Formula & Symmetry & System & Method & Remark & Result & experiment \\
\hline
TaOS & Pmn2$_{1}$ & 3 GPa & DFT (PBEsol) & - & distance from sulfur to the furthest atom in its first coordination sphere 2.521 angstrom; ΔV/V$_{0}$ -2.655 % & - \\
ErS & Fm$\bar{3}$m & - & MACE-MPA-0 (machine-learned potential) & not the ground state & average volume per atom 20.4 Å^3/atom & volume = 20.15 Å³/atom (diffraction) \\
CoCu2 & Fm-3m & - & DFT-LDA & - & N(E) within ~0.2 eV of E$_{F}$ 1.798 states/eV per atom; mean Fermi speed 1.353 10⁵ m/s; spin polarisation in the vicinity of the Fermi level -75.14 %; elastic constant C$_{11}$ 145.9 GPa; elastic constant C$_{12}$ 146.9 GPa; elastic constant C$_{44}$ 1.24 GPa & - \\
α-Si3N4 & P31c & +1.5% biaxial strain in the (0001) plane & DFT (PBEsol) & - & unit cell dimension a 7.890 angstrom; c 5.589 angstrom; density 3.092 g/cm³; mean nearest-neighbour (NN) spacing 1.742 angstrom; shortest bond length from N to its first coordination sphere 1.734 angstrom; distance from nitrogen to the furthest atom in its first coordination sphere 1.762 angstrom & unstrained Si3N4 (α, P31c): a = 7.74 Å, density = 3.2 g/cm³ (ceramic, hot pressed) \\
FeNi2 & I4/mmm & - & LAK & - & magnetization M 1.45 μB/atom & FeNi2 (alloy, Fm-3m): saturation moment per atom = 1.444 μB (2 K, SQUID) \\
layered LiNbO$_{2}$ & - & (0001)-plane biaxial strain: +0.5% & HSE06@PBE & - & calculated direct gap E$_{g}$,dir 2.343 eV & - \\
Cd$_{6}$ZnSeTe$_{6}$ & Cm & - & r2SCAN meta-GGA & - & unit cell dimension a 19.83 angstrom; cell parameter along the b axis 4.547 angstrom; c 11.16 angstrom; density 5.646 g/cm³; mean nearest-neighbour (NN) spacing 2.737 angstrom; conventional unit-cell parameter β 112.1 ° & - \\
Fe$_{2}$Ni$_{3}$ & P$\bar{3}$m1 & (0001)-plane biaxial strain: -3% & DFT (PBE) & doubtful: the run may have ended in a false, metastable or unconverged electronic or spin state & magnetization M 1.00 μB/atom & unstrained Fe0.4Ni0.6 (alloy, Fm-3m): saturation moment per atom = 1.5 μB (magnetisation) \\